Calculated properties

Q: What does HSE06 give for Mg₃V₂O₈ (No. 64)?
A: The volume is 11.0 A^3/atom.

In experiments on CaCO3 (R-3c), the volume is 12.25 Å³/atom (diffraction).
Task: estimate the HSE06 result for calcite (CaCO₃).
Answer: volume 12.4 A^3/atom

As measured, Li3AlSiO5 (Pna21) has a volume of 9.91 Å³/atom (296 K, diffraction).
Task: estimate the r2SCAN result for Li₃AlSiO₅ (No. 33).
Answer: volume 9.9 A^3/atom

Task: estimate the r2SCAN result for perovskite YGaO₃.
Answer: volume 11.0 A^3/atom

Q: What does r2SCAN give for La3Au7Ge4 (C2/m)?
A: The volume is 21.0 A^3/atom.

Task: estimate the r2SCAN result for LaAg₅Cd₇ (No. 44).
Answer: volume 20.9 A^3/atom

Q: What does r2SCAN give for CuZn8Be8Ge16N32 (P2) (no spin)?
A: The volume is 10.4 A^3/atom.

Q: What does r2SCAN+rVV10 give for Sc₄Bi₃Te (No. 194)?
A: The volume is 26.4 A^3/atom.